According to DFT (PBE), B-alpha CsSnI3 has an average volume per atom of 50.7 A^3/atom. Experimentally, CsSnI3 (Pnma) has a volume of 43.59 Å³/atom (300 K, diffraction).
At the DFT (PBE) level, tetragonal V4OsSb2 (space group I4/mcm) shows an average volume per atom of 17.4 A^3/atom.
At the GFN1-xTB (tight binding) level, hcp Ge (space group P63/mmc) shows an average volume per atom of 18.4 A^3/atom. In the lab, Ge (Fd-3m) shows a volume of 22.63 Å³/atom (diffraction).
At the DFT (PBEsol) level, orthorhombic GeSiO4 (space group Cmmm) (uniaxial [010] strain of +3%) shows an average volume per atom of 8.8 A^3/atom.
At the PET-OMAD-S (machine-learned potential) level, MgCo6P4 (space group P-6m2) shows an average volume per atom of 11.0 A^3/atom. When MgCo6P4 (P-6m2) is measured, the volume is 11.62 Å³/atom (diffraction).
At the PET-OMAD-S (machine-learned potential) level, rhombohedral MoCoNiSi3 (space group R3m) shows an average volume per atom of 13.3 A^3/atom.
According to PET-OMAD-S+D3(BJ) (machine-learned potential), In3GaS4 (space group P3m1) has an average volume per atom of 23.4 A^3/atom.
According to PET-OMAD-S (machine-learned potential), AgY2Ge2 (space group P4/mbm) (+1% biaxial strain in the (100) plane) has an average volume per atom of 21.1 A^3/atom.
According to DFT-LDA, trigonal WMoS3Se (space group P3m1) (external pressure of 3 GPa) has an average volume per atom of 16.8 A^3/atom.
At the DFT (PBEsol) level, CaAgO2 (space group Cmme) (+2.4% uniaxial strain along [001]) shows an average volume per atom of 13.2 A^3/atom.
At the DFT (PBEsol) level, monoclinic MgTiO3 (space group C2/m) ((001) in-plane biaxial strain of +3%) shows an average volume per atom of 10.8 A^3/atom. In experiments on unstrained MgTiO3 (R-3), the volume is 10.26 Å³/atom (diffraction).
According to DFT (PBEsol), LiMg14BiO16 (space group P4/mmm) (+1% biaxial strain in the (001) plane) has an average volume per atom of 10.1 A^3/atom.
According to CHGNet 0.3.0 (machine-learned potential), cubic SrZrO3 (space group Pm-3m) has an average volume per atom of 14.8 A^3/atom. In experiments on SrZrO3 (Pnma), the volume is 13.79 Å³/atom (diffraction).
According to rigid-ion Morse (force field), tetragonal CaBaTi2O6 (space group P4/mmm) has an average volume per atom of 12.1 A^3/atom.
At the DFT (PBEsol) level, tetragonal MgZnSn2Sb4 (space group I-4) shows an average volume per atom of 32.7 A^3/atom.
At the DFT (PBEsol) level, cubic Pd3Ir (space group Pm-3m) shows an average volume per atom of 14.3 A^3/atom.